Simulation summary

- calcite-type gallium borate, +3% (10-10) biaxial strain, out-of-plane dimension fixed: r2SCAN meta-GGA mean distance to the nearest neighbour 1.510 Å, shortest distance from Ga to its first shell of neighbours 2.006 Å, longest distance from Ga to its first shell of neighbours 2.076 Å
- SiGe in Pmma, -3% biaxial strain in the (010) plane, other dimensions held: rSCAN (remark: without LO-TO splitting) highest zone-center phonon frequency 531 cm-1; vs experimental value: Si0.5Ge0.5 (diamond-type random alloy, Fd-3m): highest zone-centre phonon 490 cm⁻¹ (film, 300 K, Raman scattering)
- defect chalcopyrite cadmium gallium telluride in I-4: GGA-PBE lattice constant a 6.250 Å, lattice constant c 11.99 Å, density 5.405 g/cm³, mean distance to the nearest neighbour 2.700 Å, shortest distance from Cd to its first shell of neighbours 2.867 Å, longest distance from Cd to its first shell of neighbours 2.867 Å; vs experimental value: a = 6.093, c = 11.81 Å (thiogallate), density 5.77 g/cm³ (defect chalcopyrite)
- W$_{2}$TiVS$_{8}$ in Cmm2: DFT-LDA (remark: doubtful: it includes the strain energy of another functional's geometry) formation energy -0.86 eV/atom
- MnSnO3 in R-3, on the lattice of MnGeO3: GGA-PBEsol net magnetic moment 0.00 μB/atom
- indium monotelluride, atomically thin sheet, isotropic in-plane strain of +2%: GGA-PBE calculated smallest direct gap 1.095 eV
- strontium hexaboride in Pm-3m, keeping the LaB$_{6}$ lattice: r2SCAN meta-GGA longitudinal speed of sound in a polycrystal 9.772 km/s, transverse speed of sound in a polycrystal 5.977 km/s, elastic Debye temperature 905.1 K; vs experimental value: unstrained SrB6 (Pm-3m): Debye temperature 889 K
- chalcopyrite silver gallium selenide: GGA-PBE volume 25.8 Å³/atom; vs experimental value: volume 24.26 Å³/atom (diffraction)